Relaxed structures from a DFT study of AlAs (F-43m) with Be on 3.12% of the Al sites (6.8×10²⁰ cm⁻³); periodic array of neutral dopants, at the undoped r2SCAN lattice

They can include metastable forms, forms that only their symmetry keeps from distorting, and reference structures, such as a clean host or a free molecule. Many lattices were held, and may come from another functional.

A doped cell (31 Al, 32 As and 1 Be atoms), relaxed in r2SCAN on the undoped crystal's lattice:
64
Lattice="11.3574 0 0 0 11.3574 0 0 0 11.3574" pbc="T T T"
Al 2.8 2.803 0.019
Al 8.553 8.556 0.02
As 1.334 1.337 1.334
As 10.019 10.023 1.334
As 7.104 1.419 1.417
As 4.247 4.251 1.412
As 9.937 4.253 1.417
As 1.416 7.107 1.417
As 7.106 7.109 1.412
As 4.25 9.94 1.417
Al 2.8 0.022 2.8
Al 0.019 2.803 2.8
Al 5.675 2.836 2.833
Al 2.833 5.679 2.833
Al 8.52 5.681 2.833
Al 5.678 8.524 2.833
Al 11.334 8.557 2.8
Al 8.554 11.338 2.8
As 4.247 1.415 4.247
As 9.937 1.419 4.25
As 1.412 4.25 4.247
As 9.942 7.109 4.247
As 1.416 9.94 4.25
As 7.106 9.945 4.247
As 7.097 4.259 4.255
As 4.256 7.101 4.256
Al 5.677 0.001 5.677
Al 11.356 0.001 5.677
Al 2.833 2.836 5.676
Al 8.52 2.836 5.678
Al 5.677 5.68 5.677
Al 11.356 5.68 5.677
Al 2.833 8.524 5.678
Al 8.52 8.524 5.676
As 1.416 1.42 7.104
As 7.106 1.415 7.106
As 4.255 4.259 7.098
As 9.941 4.251 7.106
As 1.412 7.11 7.106
As 7.097 7.101 7.098
As 4.247 9.945 7.106
As 9.937 9.94 7.104
Al 5.677 2.836 8.52
Al 2.832 5.681 8.521
Al 8.52 5.679 8.52
Al 5.675 8.524 8.521
Al 8.553 0.023 8.553
Al 11.334 2.803 8.553
Al 0.019 8.557 8.554
Al 2.8 11.337 8.554
As 4.25 1.419 9.937
As 1.416 4.253 9.937
As 7.106 4.251 9.942
As 4.247 7.109 9.942
As 9.937 7.107 9.937
As 7.104 9.94 9.937
As 10.019 1.338 10.019
As 1.333 10.023 10.021
Al 8.553 2.803 11.335
Al 2.799 8.557 11.335
Al 5.677 0.001 11.356
Be 11.356 0.001 11.354
Al 5.677 5.68 11.356
Al 11.356 5.68 11.356
